{"compound": "monoclinic InGeP", "space_group": "No. 8", "method": "HSE06", "DOS near E_F (about ±0.2 eV) [states/eV per atom]": 0.352, "⟨v_F⟩ [10⁵ m/s]": 12.12}
{"compound": "GeGaSbSe", "space_group": "P3m1", "method": "SevenNet-0+D3(BJ) (machine-learned potential)", "mean atomic volume [Å^3/atom]": 26.0}
{"compound": "tetragonal GaAl4N5", "space_group": "No. 82", "system": "under 10 GPa", "method": "LDA", "calculated E_g [eV]": 3.34}
{"compound": "orthorhombic Na2LiTlI4", "space_group": "No. 65", "system": "biaxially strained by -0.5% in the (010) plane", "method": "r²SCAN", "unit cell dimension a [Å]": 9.295, "b-axis lattice constant [Å]": 13.09, "c [Å]": 4.520, "mass per unit volume [g/cc]": 4.620, "average nearest-neighbor distance [Å]": 3.159, "shortest bond length from Tl to its first coordination sphere [Å]": 3.445}
{"compound": "orthorhombic Hf2TaNbC4", "space_group": "No. 65", "method": "HSE06", "DOS near E_F (about ±0.2 eV) [states/eV per atom]": 0.251}
{"compound": "tetragonal Ti4RhPd", "space_group": "No. 123", "method": "r²SCAN", "formation enthalpy [eV/atom]": -0.57}
{"compound": "NaGaAs", "space_group": "C2/m", "system": "+2.25% shear strain between [001] and [010]", "method": "PBEsol", "frequency of the lowest Γ-point optical mode (negative values denote imaginary frequencies) [cm-1]": 77.05}
{"compound": "monoclinic Sn5SiAs6", "space_group": "No. 8", "method": "r²SCAN+D3(BJ)", "frequency of the lowest Γ-point optical mode (negative values denote imaginary frequencies) [cm-1]": 45.66}
{"compound": "PdAuAgIn", "space_group": "I-4m2", "method": "PET-OMat-S (machine-learned potential)", "frequency of the lowest Γ-point optical mode (negative values denote imaginary frequencies) [cm-1]": 75.51}
{"compound": "Ta4AlW5", "space_group": "P4/mmm", "system": "-0.5% biaxial strain in the (001) plane", "method": "EAM (force field)", "mean atomic volume [Å^3/atom]": 16.7}
{"compound": "In3AlO6", "space_group": "P-6m2", "method": "PBEsol", "bulk elastic modulus [GPa]": 175}
{"compound": "Na2LiRhCl6", "space_group": "R3", "system": "+1.6% uniaxial strain along [0001]", "method": "HLE17", "calculated direct band gap [eV]": 2.334}
{"compound": "cubic perovskite MgRbCl3", "method": "vdW-DF-cx", "mean atomic volume [Å^3/atom]": 25.3, "expt.": "MgRbCl3 (P63/mmc): volume = 25.54 Å³/atom (diffraction)"}
{"compound": "tetragonal PtAuAgIn", "space_group": "No. 131", "method": "PBEsol", "formation enthalpy [eV/atom]": -0.21}
{"compound": "Sb2S2Se", "space_group": "R-3m", "method": "SevenNet-0+D3(BJ) (machine-learned potential)", "remark": "without LO-TO splitting", "highest-frequency Γ mode without LO–TO splitting [cm-1]": 290}
{"compound": "tetragonal Ca2PtPd", "space_group": "No. 123", "method": "PET-OMat-S (machine-learned potential)", "frequency of the lowest Γ-point optical mode (negative values denote imaginary frequencies) [cm-1]": 66.07}